[GGA-PBEsol] H4MgCdO4 (space group P1): bulk modulus = 74 GPa
[GGA-PBEsol] BiGa2Sb (space group P-4m2, no. 115): bulk modulus = 46 GPa
[GGA-PBEsol] Au3VY2 (space group R-3m, no. 166): bulk modulus = 108 GPa
[MACE-MPA-0 (machine-learned potential)] KLaRbS4Y (space group P2/m, no. 10): bulk modulus = 37 GPa
[PET-OMat-S (machine-learned potential)] Sr2Mg2PdPtSi4 (space group C222): bulk modulus = 77 GPa
[DFT-LDA] MgO (space group Fm-3m): bulk modulus = 173 GPa [expt.: bulk modulus 162.8 GPa (rock salt, single crystal, 300 K, Brillouin light scattering with XRD)]
[Stillinger-Weber (force field)] HgSe2Zn (space group P6_3mc, no. 186): bulk modulus = 59 GPa
[AFQMC] MgTlF3 (space group Pm-3m): bulk modulus = 76 GPa
[GGA-PBEsol] BaO6SeW (space group P3, no. 143): bulk modulus = 51 GPa
[SevenNet-l3i5 (machine-learned potential)] Al4Rh3Ru (space group Pmmm, no. 47): bulk modulus = 205 GPa
[GGA-PBEsol] KBaAs (space group F-43m): bulk modulus = 24 GPa
[HSE] RuSi2Zr (space group R-3m, no. 166): bulk modulus = 183 GPa